Computed values

formula & symmetry & case & method & remark & calculated band gap [eV] & experiment \\
\hline
Cu$_{2}$CdGeSe$_{2}$Te$_{2}$ & Fmm2, No. 42 & - & DFT-HSE06 & - & 0.6 & - \\
Cd$_{2}$Mg$_{3}$ZnS$_{6}$ & P1, No. 1 & - & HISS & - & 3.9 & - \\
Y$_{6}$AlGaSe$_{4}$ & C2/m, No. 12 & +1.5% (001) biaxial strain & DFT-HSE06 & - & 0.0 & - \\
Y$_{2}$S$_{3}$ & C2/c, No. 15 & using the Sc$_{2}$S$_{3}$ cell parameters & HISS+SOC & - & 2.2 & unstrained Y2S3 (monoclinic, P21/m): band gap = 2.58 eV \\
Mg$_{4}$SeTe$_{3}$ & R3m, No. 160 & - & DFT-HSE06 & - & 2.8 & - \\
LaInO3 & P63/mmc & -2% uniaxial strain along [11-20] & DFT-r2SCAN & - & 2.7 & - \\
Pb$_{3}$In$_{2}$O$_{5}$Se & P4/mmm, No. 123 & - & HSE12s & - & 0.7 & - \\
V$_{2}$CP MAX phase & - & - & DFT-PBEsol & - & 0.0 & - \\
CrTe$_{2}$ & P6$_{3}$/mmc, No. 194 & - & HSE12 & not the ground state; doubtful & 1.0 & - \\
Cr2WRh9 & P-3m1 & - & HISS & doubtful: the cell isn't fully relaxed & 0.0 & - \\
HfVGe2 & Imm2 & - & DFT-HSE06 & doubtful: it relaxed to a cell whose proportions differ from the given one's by over 8% & 0.0 & - \\
BaCaPF & P4/nmm, No. 129 & - & DFT-HSE06 & - & 2.3 & - \\
GaAl$_{2}$N$_{3}$ & P6$_{3}$mc, No. 186 & (0001) biaxial strain, ε$_{∥}$ = +1%, ε$_{⊥}$ = 0 & DFT-HSE06 & - & 4.5 & GaAl2N3 (alloy, P63mc): band gap = 4.87 eV (film, optical transmittance and reflectance) \\
chalcopyrite CuInTe$_{2}$ & - & - & DFT-HSE06 & - & 1.0 & band gap = 0.95 eV (chalcopyrite, 298 K) \\
TaNbO$_{2}$I$_{4}$ & Cm, No. 8 & - & rVV10 & - & 0.7 & - \\
AlScN2 & C2/m & - & DFT-HSE06 & - & 1.9 & - \\
Cs2MgPbTe4 & I-42m, No. 121 & - & DD-r2SCANH & - & 1.4 & - \\
YCoIrGe$_{2}$ & I-4m2, No. 119 & - & HISS & - & 0.0 & - \\
RbCdAlBr$_{6}$ & P312, No. 149 & - & DD-RSH-CAM & - & 6.2 & - \\
Ba$_{2}$Sr$_{2}$Bi$_{2}$O & I4/mmm, No. 139 & - & vdW-DF3-opt1 & - & 0.6 & - \\
Cu$_{4}$Hg$_{2}$SiGeS$_{8}$ & Pm, No. 6 & uniaxially strained by +1% along [100], zero transverse strain & CAM-B3LYP & - & 4.2 & - \\
Pb$_{2}$BiNbO$_{6}$ & P4/mmm, No. 123 & - & DFT-HSE06 & - & 0.0 & - \\
Zr$_{4}$RuCu & P4/mmm, No. 123 & - & DFT-HSE06 & - & 0.0 & - \\
BaAlAs$_{2}$O$_{8}$ & P-3m1, No. 164 & - & DFT (LDA) & - & 0.0 & - \\